Simulation summary

ScGeNO₂ in Imma, No. 74 | GGA-PBEsol | conduction-band effective mass 0.93 m_e
CuBeSe2 in I-42d | PET-OMat-S (machine-learned potential) | bulk elastic modulus 70 GPa
IrNi₂AgO₆ in R3, No. 146 | LDA+U | average DOS within approximately ±0.2 eV of the Fermi level 0.542 states/eV per atom | spin polarization ratio near the Fermi energy 4.91 % | max. atomic spin moment ms 1.674 μB
In₃GaBSb₅ in R3m, No. 160, -3% [0001] uniaxial strain | MVS | average DOS within approximately ±0.2 eV of the Fermi level 0.055 states/eV per atom
2H-VTe2 in P63/mmc | PBEsol+SOC | magnetic moment 0.3 μB per atom
NaAgCrO4 in I-4 | vdW-DF2 | calculated electronic band gap 1.5 eV
AgNi2IO6 in R3 | HISS (remark: not the ground state; doubtful) | orientationally averaged effective hole mass (harmonic average) 3.393 m_e
Ac₂SeTeH₂ in P3̄m1, No. 164, at the lattice parameters of Ac₂SeTeF₂ | M06-SX | calculated direct band gap 3.024 eV
V₂MoSi in Ama2, No. 40 | HSE (remark: doubtful: it includes the strain energy of another functional's geometry) | formation energy -0.6 eV/atom
Cd₂SnS₃ in P3̄m1, No. 164 | PET-MAD-S 1.6 (machine-learned potential) | shear modulus (VRH average) 30.06 GPa | isotropic Young's modulus in the Voigt–Reuss–Hill (VRH) scheme 78.73 GPa | elastic stiffness constant C11 107.2 GPa | elastic stiffness constant C12 49.47 GPa | elastic stiffness constant C13 49.77 GPa | elastic stiffness constant C33 108.1 GPa
RhLi₇ in Fm3̄m, No. 225 | optB88-vdW | average DOS within approximately ±0.2 eV of the Fermi level 0.393 states/eV per atom
C7H5N in Pc | PET-MAD-S 1.6+D3(BJ) (machine-learned potential) | atomic volume 10 Å3/atom; vs observed: volume = 10.72 Å³/atom (135 K, diffraction)
HfAgZn₂ in Fm3̄m, No. 225, at the lattice parameters of LaAgZn₂ | PBEsol+SOC | average DOS within approximately ±0.2 eV of the Fermi level 0.528 states/eV per atom | mean Fermi speed 5.136 10⁵ m/s | shear modulus (VRH average) 12.66 GPa | isotropic Young's modulus in the Voigt–Reuss–Hill (VRH) scheme 33.68 GPa | elastic stiffness constant C11 41.48 GPa | elastic stiffness constant C12 28.81 GPa
C4H24Cl2N8NiO8Se4 in P-1 | HSE | magnetic moment 0.0 μB per atom
C₃H₆N₆O₅ in P2₁/c, No. 14, pressure: 6 GPa | HSE06+D3(BJ) | calculated direct band gap 3.029 eV | orientationally averaged effective hole mass (harmonic average) 4.022 m_e
Y₄HfGe₃O₁₄ in R3̄m, No. 166 | r²SCAN | volumetric mass density 6.372 g/cm³ | mean nearest-neighbor separation 1.988 Å | a-axis length 7.097 Å | length of lattice vector c 17.49 Å | mean distance d_avg of the 6 nearest atoms from the Ge site 1.912 Å
IrAl₈ in I4/mmm, No. 139, (110) plane strained biaxially by -2.25%, remaining dimensions unchanged | PET-OMAD-S (machine-learned potential) | strain energy 11.29 meV/atom | average in-plane stress (σxx + σyy)/2 (tensile > 0) -5.820 GPa
ordered Sn₀.₅Ge₀.₂Si₀.₃ in Imm2, No. 44 | r²SCAN | atomic volume 28 Å3/atom
Co₉AgCu₂ in P1̄, No. 2, P1̄ chemical order, 50% hetero-pairs | r²SCAN | magnetic moment 1.4 μB per atom
ZnSc₂GeN₄ in I4̄2m, No. 121 | GGA-PBEsol | atomic volume 13 Å3/atom
RuNiPtGa in F-43m, on the lattice of RuNiPtAl | WC | magnetic moment 0.0 μB per atom
Pd₄Pt₄Si₃Ge in I4mm, No. 107 | r²SCAN | formation energy -0.6 eV/atom
Hg6S2SeTe3 in C2/m, on the lattice of Pb6S2SeTe3 | revTPSS | average DOS within approximately ±0.4 eV of the Fermi level 0.539 states/eV per atom
Co₆IrPt in P4/mmm, No. 123 | PBEsol+DMFT | largest long-lived d-shell local moment in the paramagnetic state 1.125 μB | largest instantaneous d-electron local moment 1.730 μB | quasiparticle mass renormalisation 2.310